Computed values

r2SCAN0 gives K2Mn(SO4)2·2H2O [P-1] a ΔEf of -1.71 eV atom⁻¹. In experiments on K2Mn(SO4)2(H2O)2 (phase not stated), the formation enthalpy is -1.697 eV/atom (298 K).

r2SCANh predicts that chalcopyrite CdGeAs2 [I-42d] has a ΔEf of -0.16 eV atom⁻¹. As measured, it has a formation enthalpy of -64.8 kJ/mol.

r2SCAN predicts that B1 RbCl has a ΔEf of -2.23 eV atom⁻¹. In the lab, it shows a formation enthalpy of -430.4 kJ/mol (rock-salt, 298 K).

r2SCANh predicts that Sr2ZnSn2OS6 [P-421m] has a ΔEf of -1.43 eV atom⁻¹.

PBE+D3 gives InAgCs2Cl6 double perovskite a ΔEf of -1.53 eV atom⁻¹.

r2SCAN gives monoclinic ICl [P2_1/c] a ΔEf of -0.20 eV atom⁻¹. Measurements on it find a formation enthalpy of -35 kJ/mol (monoclinic).

RPA gives orthorhombic Ga2Ru [Fddd] (on the r2SCAN structure) a ΔEf of -0.47 eV atom⁻¹. Experimentally, Ga2Ru (Fddd) has a formation enthalpy of -123 kJ/mol, or -0.4249 eV/atom (powder, high-temperature direct synthesis calorimetry).

HSE06, corrected for spin-orbit coupling predicts that α-Ta2C [P-3m1] has a ΔEf of -0.78 eV atom⁻¹. In the lab, Ta2C (P-3m1) shows a formation enthalpy of -197.5 kJ/mol (298 K).

SCAN gives tetragonal Tl2TeBr6 [P4/mnc] a ΔEf of -0.68 eV atom⁻¹.

MS2 gives D022 VNi3 [I4/mmm] a ΔEf of -0.21 eV atom⁻¹.

vdW-DF2 gives B2 YAu [Pm-3m] a ΔEf of -0.97 eV atom⁻¹.

RPA predicts that α-KHF2 (on the r2SCAN structure) has a ΔEf of -2.38 eV atom⁻¹. Measurements on KHF2 (I4/mcm) find a formation enthalpy of -927.7 kJ/mol (298.15 K).

PBE+D3 predicts that witherite (BaCO3) has a ΔEf of -2.35 eV atom⁻¹. Experimentally, it has a formation enthalpy of -1213 kJ/mol, or -2.5144 eV/atom (witherite).

r2SCAN+D3 gives cubic SnTiNi2 [Fm-3m] a ΔEf of -0.46 eV atom⁻¹. In the lab, it shows a formation enthalpy of -187 kJ/mol, or -0.485 eV/atom (298 K, direct reaction calorimetry).

LAK predicts that K4Nb6O17 [Pna21] has a ΔEf of -2.87 eV atom⁻¹.

revPBE+D3 gives low-temperature GeS2 [Fdd2] a ΔEf of -0.34 eV atom⁻¹. Experiment gives GeS2 (P21/c) a formation enthalpy of -125 kJ/mol (at 298 K, by fluorine bomb calorimetry).